With HSE06, we obtain for SrMg₄O₅ (space group C2/m) (+3% biaxial strain in the (001) plane) a theoretical smallest direct gap of 4.996 eV.
Calculations on SnPt₂SSe₅ (space group P3m1) with HSE06+D3 yield a theoretical smallest direct gap of 1.403 eV.
With HSE06, we obtain for Ba₂La₂Cu₂Se₃S₃ (space group Pm) (+4.5% biaxial strain in the (001) plane, other dimensions held) a theoretical smallest direct gap of 1.958 eV, an energy relative to the unstrained cell of 35.42 meV/atom and a mean in-plane stress, positive in tension of 4.019 GPa.
With TASK, we obtain for Be₂SSe (space group I4̄2d) (-3% biaxial strain in the (100) plane, other dimensions held) a theoretical smallest direct gap of 3.677 eV.
Calculations on AsCl3 (space group R-3) (at 6 GPa) with evGW0@r²SCAN yield a theoretical smallest direct gap of 5.380 eV.
Calculations on MgCd₅Te₆ (space group C222) with GLLB-SC yield a theoretical smallest direct gap of 1.792 eV.
With LDA, we obtain for C₂H₆Zn (space group P2₁/c) (at 3 GPa) a theoretical smallest direct gap of 4.342 eV.
Calculations on 2H-YCuO₂ (space group P6₃/mmc) with HSE06 yield a theoretical smallest direct gap of 4.114 eV and a median energy of the optical transitions of 9.008 eV.
With HSE06, we obtain for chalcopyrite AgInS₂ (space group I4̄2d) a theoretical smallest direct gap of 1.550 eV. When it is measured, the band gap is 1.87 eV (tetragonal chalcopyrite).
Calculations on Cs₂HgSe₂ (space group C2/m) with r²SCAN+D4 yield a theoretical smallest direct gap of 2.199 eV. Experiment gives Cs2HgSe2 (Pbam) an optical gap of 3.0 eV (at an unstated temperature, by diffuse reflectance, on a powder).
With HSE06, we obtain for Pb₄SnS₄Te (space group I4mm) (+0.5% uniaxial strain along [100]) a theoretical smallest direct gap of 0.929 eV.
Calculations on Ba₃Ti₂O₃S₄ (space group P6₃) with HSEsol yield a theoretical smallest direct gap of 2.078 eV.
With HSE12s, we obtain for La2SiO5 (space group C2/c) (+1.5% biaxial strain in the (001) plane) a theoretical smallest direct gap of 5.771 eV and a hole mass (harmonic mean over directions) of 1.903 m_e.
Calculations on HfZrSnSe₆ (space group P312) with r²SCAN yield a theoretical smallest direct gap of 0.529 eV.
Calculations on C₄H₉NO₄S (space group Pc) with r²SCAN+D3(BJ) yield a theoretical smallest direct gap of 4.621 eV.
Calculations on Ge2H12B2N2 (space group P21/c) (at 4 GPa) with HSE06 yield a theoretical smallest direct gap of 4.569 eV.